Within DFT-PBEsol, Cu2Ni2Ru in I4/mmm, tetragonal is found to have a density of states within about 0.2 eV of the Fermi level of 1.311 states/eV per atom, a spin polarisation near the Fermi level of -47.35 % and a largest spin moment on one atom of 0.564 μB.
Within MACE-MPA-0+D3(BJ) (machine-learned potential), Ti2ZrHfO8 in Pmm2, orthorhombic is found to have a formation energy of -3.33 eV/atom.
Within DFT-PBEsol, BiCaSr in I4/mmm, tetragonal is found to have a lattice constant a of 4.918 Å, a lattice constant c of 17.32 Å, a density of 5.341 g/cm³ and a mean distance to the nearest neighbour of 3.254 Å.
Within DFT-PBEsol, NiCoMn in P3m1, trigonal is found to have a lattice constant a of 2.430 Å, a lattice constant c of 5.979 Å, a density of 9.368 g/cm³, a mean distance to the nearest neighbour of 2.390 Å, a shortest distance from Co to its first shell of neighbours of 2.370 Å and a longest distance from Co to its first shell of neighbours of 2.483 Å.
SnGeN2 in R-3m, rhombohedral was studied in PET-OMat-S (machine-learned potential), where its formation energy equals 0.49 eV/atom.
AlGa2N3 in Cc, monoclinic was studied in MACE-MPA-0 (machine-learned potential), where its formation energy equals -0.84 eV/atom.
Within DFT-PBE, HfZrNbN3 in P3m1 (+3.6% biaxial strain in the (10-10) plane) is found to have a density of states within about 0.4 eV of the Fermi level of 0.407 states/eV per atom, an energy relative to the unstrained cell of 40.07 meV/atom and a mean in-plane stress, positive in tension of 14.93 GPa.
Within PET-MAD-S 1.6 (machine-learned potential), B2 ruthenium aluminide in Pm-3m, cubic is found to have a volume of 13.2 Å³/atom. Experimentally, it has a volume of 13.39 Å³/atom (diffraction).
Within DFT-r2SCAN, HfLaNO2 in Pmma, orthorhombic is found to have a longest distance from O to its first shell of neighbours of 2.150 Å.
rock-salt vanadium nitride was studied in SevenNet-l3i5 (machine-learned potential) (remark: without LO-TO splitting), where its highest zone-center phonon frequency equals 111 cm-1.
AlTi4N3 MAX phase (-1% biaxial strain parallel to (0001)) was studied in GFN1-xTB (tight binding), where its energy relative to the unstrained cell equals 2.354 meV/atom and its mean in-plane stress, positive in tension equals -3.845 GPa.
A sheet of InGaSe2 (-0.75% biaxial strain in its plane) was studied in DFT-r2SCAN (remark: doubtful), where its ionization energy equals 6.33 eV.